Calculated properties

DFT (PBE) gives the ordered PdGe0.5Si0.5(001) surface (P2_1) (5.4 Å film) a surface energy γ of 0.68 J m⁻².
DFT (PBEsol) predicts that α-KH2N has a me* of 0.44 m0.
DFT (PBE) predicts that ordered In0.75Al0.25Sb0.625As0.375 (C2) has an average nearest-neighbor distance around Sb (CN = 4) of 2.810 Å and an average nearest-neighbor distance around As (CN = 4) of 2.667 Å.
DFT (PBE) gives vanadium aluminum carbide MAX phase a DOS near EF (about ±0.4 eV) of 0.572 states/eV per atom.
DFT (PBEsol) gives L10 NiPt (P4/mmm) a DOS near EF (about ±0.2 eV) of 1.506 states/eV per atom, a near-EF spin polarization of -55.32 % and a maximum site-projected spin moment of 0.774 μ_B. Experimentally, Ni0.5Pt0.5 (alloy, Fm-3m) has an ordered moment of 0.28 μB (for Ni, magnetic diffuse neutron scattering).
DFT (PBE) gives the Nb2CN(11-20) surface (P3m1) (8.1 Å film) a DOS near EF (about ±0.2 eV) of 0.502 states/eV per atom.
rev-vdW-DF2 gives Sn replacing Sb (site 1 of 2) in GeSb2S4 (R3m) (1 in 8) a ΔE_sub of -0.44 eV.
r2SCAN+SOC predicts that the CoWP(001) surface (Pnma) (10.1 Å film) has a work function φ of 4.34 eV.